Simulation summary

| compound | symmetry | system | method | remark | result | experiment |
|---|---|---|---|---|---|---|
| Mg₂SnSiN₄ | C2, no. 5 | +3.6% biaxial strain in the (001) plane, other dimensions held | GGA-PBE | - | calculated Eg (direct) 1.703 eV | - |
| Hg3S2Se | P3m1 | - | Stillinger-Weber (force field) | - | elastic tensor component C44 20.00 GPa; Poisson's ratio (Hill) 0.341; speed of sound (longitudinal, polycrystalline) 3.409 km/s; transverse sound velocity vt of the polycrystalline aggregate 1.676 km/s; Debye temperature derived from elastic moduli 188.9 K | - |
| TiWN₂ | P-6m2, no. 187 | -1% biaxial strain in the (0001) plane | GGA-PBE | doubtful: the average over energy may be far from the value at the Fermi level itself, and can even change the other way | DOS within ~0.2 eV of EF 0.379 states/eV per atom | - |
| HfGe₃O₈ | Cmmm, no. 65 | - | r²SCAN+rVV10 | - | calculated energy band gap 2.60 eV | - |
| Ga₃Al₂As₂Sb₃ | R3m, no. 160 | - | GGA-PBE | - | a 4.260 Å; unit-cell edge length c 52.18 Å; density 4.727 g/cm3; average nearest-neighbor distance 2.575 Å | - |
| Sr₂RuTiO₆ | P4/mmm, no. 123 | +1.6% biaxial strain in the (001) plane, other dimensions held | GGA-PBE | doubtful | net magnetization 0.07 μ_B/atom | - |
| Cu₂CaSiTe₄ | I-42m, no. 121 | - | RPBE+D3 | - | hole eff. mass (directional harmonic avg.) 0.526 m_0 | - |
| NaZnAs | P4/nmm, no. 129 | +2.25% biaxial strain in the (001) plane, other dimensions held | r2SCAN meta-GGA | - | strain-induced change in total energy 6.552 meV atom⁻¹; average in-plane stress (σxx + σyy)/2 (tensile > 0) 2.377 GPa | - |
| BeLa2P2Te | P-6m2 | - | GGA-PBE | - | lowest Γ-point phonon frequency excluding acoustic modes (imaginary reported as negative) 33.05 cm^-1; orientationally averaged electronic relative permittivity εr,∞ 7.878 | - |
| AlGa₃O₆ | R3, no. 146 | +3% biaxial strain in the (0001) plane | GGA-PBE | - | perpendicular strain ε⊥ along the (0001) normal -1.840 % | - |
| SnH4 | Pban | - | PBE+D3(BJ) | doubtful | volume per atom 15.9 A^3/atom | - |
| KMgScN₂ | P-4m2, no. 115 | at 3 GPa | GGA-PBEsol | - | volume per atom 17.7 A^3/atom | - |
| Ba3Re2NiO9 | P63/mmc | - | PBE+U | - | volume per atom 13.9 A^3/atom | - |
| SrPdZnGe₂ | I-4m2, no. 119 | - | PET-OMat-S (machine-learned potential) | - | volume per atom 20.3 A^3/atom | - |
| BaPb₂As₂O₈ | P1, no. 1 | +1% biaxial strain in the (010) plane | GLLB-SC | - | hole eff. mass (directional harmonic avg.) 1.850 m_0 | - |
| WSSe | P6₃mc, no. 186 | on the lattice of ReSSe | revTPSS | - | calculated energy band gap 0.88 eV | WSSe (P3m1): optical gap = 1.89 eV (film, 1 layer, 4 K, reflectance contrast and photoluminescence) |
| AuIn₃ | P6₃/mmc, no. 194 | on the lattice of NiIn3 | r2SCAN meta-GGA | doubtful | DOS within ~0.2 eV of EF 0.386 states/eV per atom | - |
| Al₂B₂N₃As | Pmm2, no. 25 | - | r²SCAN+rVV10 | - | volume per atom 9.9 A^3/atom | - |
| MgZn3O4 | Cm | +4.5% biaxial strain in the (001) plane | CHGNet 0.3.0+D3(BJ) (machine-learned potential) | - | strain-induced change in total energy 19.82 meV atom⁻¹; average in-plane stress (σxx + σyy)/2 (tensile > 0) 5.734 GPa | - |
| Nb₂CN | C2/m, no. 12 | +3% uniaxial strain along [100] | PET-MAD-S 1.6 (machine-learned potential) | - | volume per atom 11.4 A^3/atom | - |
| TaWC2 | R-3m | - | r2SCAN meta-GGA | - | DOS within ~0.2 eV of EF 0.366 states/eV per atom; mean Fermi speed 7.622 10⁵ m/s | - |
| Mo₂Al | Fm-3m, no. 225 | - | GGA-PBE | - | volume per atom 17.7 A^3/atom | - |
| Ga2SeS | P-6m2 | - | PET-OMAD-S+D3(BJ) (machine-learned potential) | - | volume per atom 21.6 A^3/atom | - |
| Mg₂SnGeN₄ | Pc, no. 7 | +0.75% biaxial strain in the (100) plane | PET-MAD-S 1.6+D3(BJ) (machine-learned potential) | - | volume per atom 12.8 A^3/atom | - |
| Cu₃Al₅ | Pmm2, no. 25 | -0.75% uniaxial strain along [001] | PBE+D3(BJ) | - | DOS within ~0.2 eV of EF 0.334 states/eV per atom | - |
| FeI₂ | - | 2D form, +0.5% biaxial strain in its plane | GGA-PBEsol | not the ground state | net magnetization 1.33 μ_B/atom | - |
| AgAl₅Se₈ | F-43m, no. 216 | - | RPBE | - | volume per atom 23.3 A^3/atom | - |
| Lu₂NiSiS₆ | P4/mmm, no. 123 | - | GGA-PBEsol | - | enthalpy of formation -0.77 eV per atom | - |
| SbNbTe₅ | Pm, no. 6 | - | GGA-PBE | - | density 3.820 g/cm3; average nearest-neighbor distance 2.691 Å; a 7.383 Å; length of lattice vector b 5.927 Å; unit-cell edge length c 8.564 Å; conventional unit cell angle β 98.48 ° | - |
| LaBi₃O₈ | Cm, no. 8 | +4.5% biaxial strain in the (100) plane | GGA-PBEsol | - | conduction-band effective mass 1.62 m_0 | - |
| CaSi₂ | Fm-3m, no. 225 | - | GGA-PBEsol | - | DOS within ~0.2 eV of EF 0.435 states/eV per atom; mean Fermi speed 6.103 10⁵ m/s; energy relative to the R-3m phase 869.3 meV atom⁻¹ | - |
| Pb₄S₃Se | R-3m, no. 166 | at 3 GPa | GGA-PBE | - | calculated Eg (direct) 0.298 eV | - |